According to PBE+D3(BJ), the (111) surface plane of cubic MgCd3 (#221) (5.1 Å film) has a calculated energy gap of 0.00 eV. As measured, bulk MgCd3 (DO_19, P63/mmc) has a band gap of 0 eV (a metal, no gap). At the DFT (PBE) level, the (110) surface plane of zincblende GaP (#216) (7.7 Å film) shows a calculated energy gap of 1.34 eV. Measurements on bulk GaP (F-43m) find a band gap of 2.2 eV (surface-barrier photoresponse). According to HSE06@PBE, monoclinic Sb4SSeTe4 (#6) has a calculated energy gap of 0.57 eV. According to DFT (PBEsol), a thin film exposing the (110) face of NiPt (about 12 Å thick ({100} on the underlying cubic axes), with Si for the outermost Pt) has a calculated energy gap of 0.00 eV.